Simulation summary

| Formula | Symmetry | Case | observed | Theory | Remark | Result |
|---|---|---|---|---|---|---|
| SnGeO₄ | Cmmm, no. 65 | +3% uniaxial deformation along [100] | - | PET-MAD-S 1.6 (machine-learned potential) | - | lowest optical phonon frequency at Γ (imaginary shown as negative) 139.3 cm⁻¹ |
| Zn₄S₃Te | Cm, no. 8 | -3% biaxial strain in (001), no Poisson relaxation | - | PBEsol | - | energy relative to the unstrained structure 21.06 meV atom⁻¹; average in-plane stress (tensile positive) -5.376 GPa |
| SnSi2 | Cm | +3.6% uniaxial strain along [100], other dimensions held | - | PET-OMat-S (machine-learned potential) | - | energy relative to the unstrained structure 11.38 meV atom⁻¹; uniaxial stress σ (positive in tension) 3.899 GPa |
| HfN | P63mc | at 5 GPa | - | r2SCAN | - | near-Fermi-level density of states (DOS, window half-width ≈ 0.2 eV) 0.632 states/eV per atom |
| Zn₅S₄Se | R3m, no. 160 | +2% uniaxial deformation along [0001] | - | Stillinger-Weber (force field) | - | average volume per atom 20.6 Å³/atom |
| Nb₆CP₅ | P2/m, no. 10 | - | - | PBE | doubtful: it includes the strain energy of another functional's geometry | ΔE_f -0.64 eV per atom |
| In₃AsSb₂ | P3m1, no. 156 | (0001) biaxial strain, ε = +1% | - | SevenNet-0 (machine-learned potential) | - | average volume per atom 34.5 Å³/atom |
| SnZrO₃ | Pm-3m, no. 221 | cell parameters taken from PbZrO₃ | - | LDA | - | stiffness matrix element C44 57.04 GPa; Poisson's ratio (Hill) 0.305; polycrystalline longitudinal sound velocity 6.756 km s⁻¹; shear sound speed (polycrystalline) 3.578 km s⁻¹; Debye temperature Θ_D from the average sound velocity 495.6 K |
| LaTaO₄ (lanthanum tantalate) | Cmc2₁, no. 36 | (001) biaxial strain, ε = -2.4% | - | PBE | - | energy relative to the unstrained structure 11.03 meV atom⁻¹; average in-plane stress (tensile positive) -4.917 GPa |
| PbSnO3 | P4mm | on the lattice of PbTiO3 | unstrained PbSnO3 (Fd-3m): band gap = 2.8 eV (powder, UV-vis diffuse reflectance) | rev-vdW-DF2 | - | theoretical energy gap 1.86 eV |
| SnGe₃ | P-4m2, no. 115 | (100) biaxial strain, ε = +2% | - | LDA | without LO-TO splitting | maximum zone-center phonon frequency (no LO-TO splitting) 256 cm⁻¹ |
| In2GaAlO6 | R3 | +2% uniaxial strain along [0001] | - | mBJ | - | CBM effective mass 0.32 m0 |
| hexagonal close-packed titanium | - | (0001) biaxial strain, ε = -1.6% | - | GFN1-xTB (tight binding) | - | energy relative to the unstrained structure 7.472 meV atom⁻¹; average in-plane stress (tensile positive) -4.551 GPa |
| Zr₂N₂O | I4/mmm, no. 139 | - | - | LDA | without LO-TO splitting | maximum zone-center phonon frequency (no LO-TO splitting) 774 cm⁻¹ |
| Cd₄Mg₃SeTe₆ | R3m, no. 160 | - | - | PBE | - | ΔE_f -0.65 eV per atom |
| Mo₃Ag | P2/m, no. 10 | - | - | LDA | - | near-Fermi-level density of states (DOS, window half-width ≈ 0.2 eV) 0.807 states/eV per atom; mean Fermi speed 3.949 10⁵ m/s |